Within r2SCAN+SOC, TiTa2Pt (Ama2) is found to have a density of states within about 0.2 eV of the Fermi level of 0.481 states/eV per atom. Within MACE-MPA-0 (machine-learned potential), La2O6PbSn (R3) is found to have a volume of 16.7 Å³/atom. Within LDA, Ca2CuO3 (Immm) (ε_[001] = +1%, uniaxial) is found to have a calculated band gap of 0.00 eV. As measured, unstrained Ca2CuO3 (Immm) has a band gap of 1.7 eV (electron spectroscopy). Within r2SCAN+D4, Ga3AlNSb2As (Pm) is found to have an energy of formation of -0.21 eV/atom. Ge3S2Se3Sn2 (R3m) (at a pressure of 1 GPa) was studied in LDA, where its volume equals 21.7 Å³/atom. Within PBEsol, Nb3Rh (Pm-3n) is found to have a density of states within about 0.4 eV of the Fermi level of 0.908 states/eV per atom, a shear modulus (Hill average) of 92.39 GPa, a Young's modulus (Hill average) of 243.2 GPa, an elastic constant C11 of 407.9 GPa, an elastic constant C12 of 126.4 GPa and an elastic constant C44 of 69.26 GPa. CsK2Cu3As2 (R-3m) was studied in r2SCAN+rVV10, where its energy of formation equals -0.40 eV/atom. MoRe3Se2Te6 (P3m1) was studied in r2SCAN+rVV10, where its net moment equals 0.19 μB/atom. Within GFN1-xTB (tight binding), Ge3Si (P3m1) (-2% equibiaxial strain in (0001)) is found to have a calculated band gap of 0.00 eV. Within r2SCAN, InLiO2 (I-42d) (remark: without LO-TO splitting) is found to have a top optical phonon of 613 cm-1. Within HISS, Ga4AlN5 (I-4) is found to have a calculated smallest direct gap of 4.544 eV, a hole mass (harmonic mean over directions) of 0.503 m_e, a shear modulus (Hill average) of 127.4 GPa, a Young's modulus (Hill average) of 320.0 GPa, an elastic constant C11 of 356.6 GPa and an elastic constant C12 of 130.0 GPa. When Al0.2Ga0.8N (alloy, P63mc) is measured, the band gap is 3.81 eV (film, photoluminescence peak). Within PET-MAD-S 1.6 (machine-learned potential), F6GaInKNa (F-43m) is found to have a shear modulus (Hill average) of 22.39 GPa, a Young's modulus (Hill average) of 58.43 GPa, a highest zone-centre vibration of the computed cell of 532.5 cm⁻¹, a Poisson's ratio (Hill average) of 0.305, a longitudinal speed of sound in a polycrystal of 4.380 km/s and a transverse speed of sound in a polycrystal of 2.320 km/s. As3In5PSb (R3m) was studied in PET-OMat-S+D3(BJ) (machine-learned potential), where its lowest optical phonon at the zone centre (negative if imaginary) equals 26.18 cm⁻¹. Within SCAN, Hf2PtSe6 (P-3m1) is found to have a calculated smallest direct gap of 1.270 eV. Ge2Nb (I4/mmm) (keeping the WGe2 lattice) was studied in PBEsol (remark: without LO-TO splitting), where its top optical phonon equals 249 cm-1. Within rev-vdW-DF2, Li2MgHgF6 (R3) is found to have a volume of 11.6 Å³/atom. LiLaAg2 (R-3m) was studied in HSE06, where its elastic constant C13 equals 35.69 GPa, its elastic constant C33 equals 70.42 GPa, its elastic constant C44 equals 18.03 GPa, its Poisson's ratio (Hill average) equals 0.336, its longitudinal speed of sound in a polycrystal equals 3.312 km/s and its transverse speed of sound in a polycrystal equals 1.646 km/s. GeN8Si3Zn4 (P1) was studied in HSE06 (remark: doubtful: it includes the strain energy of another functional's geometry), where its energy of mixing from ZnSiN2 and ZnGeN2 in the Pna21 structure equals 3.937 meV/atom. Within HSE06, BeHgS2 (Cm) (+1.5% biaxial strain parallel to (001), zero out-of-plane strain) is found to have a calculated band gap of 2.03 eV. monoclinic Cu2GeS3 (Cc) (+0.75% biaxial strain in the (001) plane) was studied in HSE06, where its volume equals 18.8 Å³/atom. CdIn6Y3Zn2 (C2/m) was studied in PBEsol, where its density of states within about 0.4 eV of the Fermi level equals 0.358 states/eV per atom, its shear modulus (Hill average) equals 43.88 GPa, its Young's modulus (Hill average) equals 108.6 GPa, its highest zone-centre vibration of the computed cell equals 190.7 cm⁻¹, its energy of mixing from YZnIn2 and YCdIn2 in the P4/mmm structure equals 3.188 meV/atom and its Poisson's ratio (Hill average) equals 0.237. Within PBEsol, AuBr4K2 (P4/mmm) is found to have a bulk modulus of 13 GPa. AuGaSn (F-43m) was studied in vdW-DF3-opt1, where its volume equals 22.2 Å³/atom. Within HSEsol, AlB6Nb2 (P6/mmm) (keeping the MgNb2B6 lattice) is found to have a density of states within about 0.2 eV of the Fermi level of 0.210 states/eV per atom. CdMg4S4Se (I-4m2) (-4.5% biaxial strain parallel to (110), zero out-of-plane strain) was studied in r2SCAN, where its lowest optical phonon at the zone centre (negative if imaginary) equals 46.01 cm⁻¹, its mean electronic relative permittivity equals 4.205 and its long-wavelength refractive index (mean over directions) equals 2.051. Within DD-r2SCANH, CsPSr (P4/nmm) is found to have a calculated smallest direct gap of 2.547 eV. Within r2SCAN, VSe (P63/mmc) (-2.4% biaxial strain in the (0001) plane) (remark: not the ground state; without LO-TO splitting) is found to have a top optical phonon of 253 cm-1. K2SrCdCl6 (Fm-3m) was studied in r2SCAN (remark: doubtful), where its hole mass (harmonic mean over directions) equals 1.905 m_e. Within revM06, BiI6InRb2 (R-3) is found to have a calculated band gap of 2.87 eV. InIrRuSn (Imm2) was studied in PBEsol+DMFT, where its largest lasting moment of a d shell in the paramagnet equals 0.157 μB, its largest instantaneous moment of a d shell equals 1.437 μB and its mass enhancement of the quasiparticles equals 1.143. BaCa2O3 (Immm) was studied in HSE06, where its energy of formation equals -2.78 eV/atom. BaHfP2O8 (C2/m) (+0.75% uniaxial strain along [001]) was studied in PBEsol, where its calculated smallest direct gap equals 5.037 eV.